tetragonal ZnGa₂Se₂S₂ in P4̄2m / SevenNet-l3i5 (machine-learned potential) / K0: 45 GPa
monoclinic BiGaO₃ in Cm / rSCAN / computed bandgap: 2.7 eV
Cs2PdBi2 in Cmcm, (010) surface, 15.1 Å film / DFT-HSE06 / valence band maximum below the vacuum level: 2.6 eV
LN-type ZnSnO₃, Ni substituting for Sn, 1 out of 8 / DFT-r2SCAN / lattice parameter a: 5.244 Å / cell parameter along the c axis: 13.93 Å / ⟨dNN⟩ (dopant site, 6-fold coordination): 1.938 Å / relative change in volume per atom: -2.180 %
Al4Ta2C5 in C2/m, neutral Al vacancy (4-fold site), 33-atom cell, from the pure elements / DFT-HSE06 (remark: doubtful: it includes the strain energy of another functional's geometry) / defect formation enthalpy ΔHf: 5.2 eV
Ag₃Cu, (110) slab, t_film ≈ 8 Å, surface ∥ parent {100}_cubic, outermost Ag → Zn / DFT-PBEsol (remark: doubtful) / D(E) averaged from about 0.2 eV below to about 0.2 eV above EF: 0.268 states/eV per atom
monoclinic PdAu in C2/m, neutral Pd vacancy, 36-site supercell, μ_Pd at the Pd-rich limit / r²SCAN+D3(BJ)-ATM (remark: doubtful: it includes the strain energy of another functional's geometry) / defect formation enthalpy ΔHf: 1.1 eV
CoNi2Se4 in C2/m / DFT-r2SCAN / formation energy from the elements: -0.3 eV/atom
rhombohedral Sr₃Al₂Hf₃O₁₂ in R3, neutral interstitial O, 40 atoms/cell / MS-PBEl (remark: doubtful: the cells may differ in a second way, such as a distortion that only some of them made, so their differences needn't come from the stated change) / computed largest gap near EF: 4.336 eV / computed energy gap between occupied and unoccupied states: 4.336 eV
tetragonal CrPO₅ in P4/n / PBEsol+U+SOC / net spin moment: 0.1 Bohr magnetons per atom
rhombohedral KScSe₂ in R3̄m, (112̄0) face, 9.9 Å thick film / DFT (LDA) / valence band maximum below the vacuum level: 4.6 eV
triclinic TaW₃S₅Se₃ in P1, neutral S vacancy (site 2 of 5), vs. pure elements, 24 atoms/cell / rVV10 / defect formation enthalpy ΔHf: 3.1 eV
TaNi in P4/nmm, (001) surface, 11.5 Å film / DFT-HSE06 / computed bandgap: 0.0 eV
monoclinic Sn₂PtS₆ in C2/m / rev-vdW-DF2 / formation energy from the elements: -0.5 eV/atom
tetragonal Sr₂Rh₄ZnSn₃ in P4̄m2, neutral Zn on the Sn site (4-fold site), 30 atoms/cell / DFT-r2SCAN / D(E) averaged from about 0.4 eV below to about 0.4 eV above EF: 0.424 states/eV per atom
L21 DyAg₂In / DFT-PBEsol / mean atomic volume: 21 Å³ per atom; vs measured: volume 20.27 Å³/atom (diffraction)